DFT results

PBE run on HfTiGe2O8 (Cm) finished: formation energy = -2.37 eV per atom
vdW-DF-cx run on SnCdSeTe (R3m), on the lattice of SnGeSeTe finished: density of states within about 0.2 eV of the Fermi level = 0.139 states/eV per atom
HSE06 run on CaPbCl4 (P4/nmm) finished: theoretical smallest direct gap = 4.526 eV
EAM (force field) run on TiCu (P3m1) finished: bulk modulus = 101 GPa
rev-vdW-DF2 run on MgGeO2 (P4mm) finished: volume = 14.4 Å³ per atom
r2SCAN run on RbLiMnO3 (Cmcm) finished: largest spin moment on one atom = 2.700 μB
AM05 run on orthorhombic perovskite lanthanum chromium oxide (remark: not the ground state) finished: magnetic moment = 0.60 μB per atom
EAM (force field) run on NiCu2Al3 (P-3m1) (remark: without LO-TO splitting) finished: highest zone-center phonon = 275 cm⁻¹
PBE run on CuVOTe (P4/nmm), (001)-plane biaxial strain: -1% finished: density of states within about 0.2 eV of the Fermi level = 0.425 states/eV per atom, spin polarisation near the Fermi level = 76.03 %, largest spin moment on one atom = 1.913 μB
HSE06@PBE run on HfSnSi2O8 (I-4m2) finished: theoretical smallest direct gap = 4.395 eV
rev-vdW-DF2 run on MgCdPb2O4 (P4mm) finished: density = 7.212 g/cm³, mean distance to the nearest neighbour = 2.190 Å, lattice constant a = 4.108 Å, lattice constant c = 8.393 Å, mean distance from the Pb site to its 4 nearest neighbours = 2.366 Å
PBEsol run on Ruddlesden–Popper Sr3Co2O5Cl2, (001)-plane biaxial strain: +1% finished: lattice constant a = 3.839 Å, lattice constant c = 23.81 Å, density = 5.031 g/cm³, mean distance to the nearest neighbour = 2.237 Å, shortest distance from Co to its first shell of neighbours = 1.814 Å, longest distance from Co to its first shell of neighbours = 1.934 Å; vs measured: unstrained Sr3Co2O5Cl2 (I4/mmm): a = 3.891, c = 23.875 Å (diffraction)
PBE0@PBE run on MgSiO3 (magnesium metasilicate) (C2/m) finished: theoretical band gap = 7.45 eV; vs measured: MgSiO3 (enstatite, Pbca): band gap = 8.8 eV (300 K, normal-incidence specular reflectance)
PBE+D3(BJ) run on CdSnO2 (P4/nmm), P = 1.5 GPa finished: volume = 15.6 Å³ per atom
LDA run on Mg2Zn5O7 (R3m), P = 8 GPa finished: volume = 11.0 Å³ per atom
r2SCAN run on Hf2TiVO8 (Cm) finished: volume = 13.1 Å³ per atom
PBE run on α-quartz silicon dioxide (P3221) finished: static dielectric constant = 4.6; vs measured: static permittivity = 4.5 (quartz, at 1.8 GHz)
PBE run on TaVCSi (R3m), P = 10 GPa finished: density of states within about 0.2 eV of the Fermi level = 0.894 states/eV per atom, mean Fermi velocity = 3.464 10⁵ m/s
PBE run on Cs6OBr4 (R-3c), (0001)-plane biaxial strain: -1.6% finished: theoretical band gap = 1.93 eV
SevenNet-0 (machine-learned potential) run on NaLiHg (P-6m2), on the lattice of NaAuHg finished: shear modulus (Hill average) = 7.14 GPa, Young's modulus (Hill average) = 18.68 GPa, elastic constant C11 = 29.81 GPa, elastic constant C12 = 11.06 GPa, elastic constant C13 = 11.04 GPa, elastic constant C33 = 21.29 GPa
PBEsol run on Cd3ZnSe3Te (P3m1) finished: lowest optical phonon at the zone centre (negative if imaginary) = 25.26 cm⁻¹
PBE run on Ga2STe2, isolated sheet (remark: doubtful) finished: work function = 5.39 eV
BLYP run on ordered Mg0.5Cd0.5Te (R3m), lattice parameters set to MgZnTe2 values finished: lowest optical phonon at the zone centre (negative if imaginary) = 33.00 cm⁻¹
r2SCAN+rVV10 run on CdI2-type VCl2 (P-3m1) (remark: not the ground state) finished: magnetic moment = 1.00 μB per atom
PBEsol run on ordered GaSe0.75S0.25, isolated sheet, biaxial strain ε_∥ = +0.5% finished: ionization energy = 5.94 eV
rev-vdW-DF2 run on VPtS4 (P-3m1), lattice parameters set to SnPtS4 values finished: density of states within about 0.2 eV of the Fermi level = 0.579 states/eV per atom, spin polarisation near the Fermi level = 79.13 %, largest spin moment on one atom = 1.270 μB
PBE+D3(BJ) run on ZrNbSe4 (P-3m1) finished: density = 6.195 g/cm³, mean distance to the nearest neighbour = 2.640 Å, lattice constant a = 3.579 Å, lattice constant c = 24.16 Å, mean distance from the Nb site to its 6 nearest neighbours = 2.622 Å
PET-MAD-S 1.6 (machine-learned potential) run on Hf3ZrO8 (I-42m), +1.5% biaxial strain in the (100) plane finished: volume = 11.4 Å³ per atom
PBE+D3(BJ) run on ZnGeN2 (zinc germanium nitride) (P-6m2), P = 1.5 GPa finished: volume = 12.4 Å³ per atom; vs measured: ZnGeN2 (Pna21) at ambient pressure: volume = 11.40 Å³/atom (diffraction)
PET-OMAD-S (machine-learned potential) run on InAl2Sb3 (P3m1) finished: volume = 30.8 Å³ per atom
PBE run on Hf2Nb (P-3m1), P = 1 GPa finished: density of states within about 0.2 eV of the Fermi level = 0.970 states/eV per atom
SCAN run on ordered Ta0.5Nb0.5W (C2/m), C2/m configuration, 44% heteroatomic pairs (remark: doubtful: it includes the strain energy of another functional's geometry) finished: energy relative to the P2/m order = -2.422 meV/atom